Calculated properties

HSE06+D3 gives chlorogermane (GeH3Cl) [Cmc21, orthorhombic] (+1% isotropic strain within the (001) plane) a calculated band gap Eg of 6.1 eV.
optB88-vdW gives oxygen (O) [I4/mmm, tetragonal] a density of states within about 0.2 eV of the Fermi energy of 0.422 states/eV per atom and a mean magnitude of the group velocity on the Fermi surface of 5.190 10⁵ m/s.
GGA-PBEsol predicts that Al3In3P2N3Sb [Pmm2] has a volume of 18 Å³ per atom.
optB88-vdW gives SrNbNO2 [Ima2] (at 5 GPa) a calculated band gap Eg of 1.4 eV. Measurements on SrNbNO2 (alloy, I4/mcm) at ambient pressure find a band gap of 1.9 eV (optical absorption edge).
rSCAN predicts that Au3In2 [R-3m, rhombohedral] (remark: doubtful: it includes the strain energy of another functional's geometry) has a ΔE relative to P-3m1 of 67.57 meV/atom.
optB88-vdW predicts that LuNb2Al4 [I4/mmm, tetragonal] (+3% isotropic strain within the (001) plane) has a density of states within about 0.2 eV of the Fermi energy of 0.564 states/eV per atom.
HSE gives lithium orthotantalate (Li3TaO4) [Pmn21, orthorhombic] (at 2.5 GPa) a calculated band gap Eg of 5.5 eV. In experiments on Li3TaO4 (alloy, Fm-3m) at ambient pressure, the band gap is 4.65 eV.
GGA-PBEsol predicts that Na3NbO8 [I-42m, tetragonal] has a calculated band gap Eg of 2.8 eV.
r²SCAN gives BeAg2F4 [I-42m] a formation energy per atom of -2.1 eV atom⁻¹.
rVV10 predicts that ZrNbSe3Te [Pm, monoclinic] (-1.5% isotropic strain within the (001) plane) has a volume of 25 Å³ per atom.
r²SCAN gives Li2HgSnS2Te2 [C2] a calculated density of 4.899 g/cm³ and a mean nearest-neighbor separation of 2.549 Å.
DFT-LDA predicts that BeZn2Se2Te [P3m1, trigonal] has a calculated band gap Eg of 1.2 eV.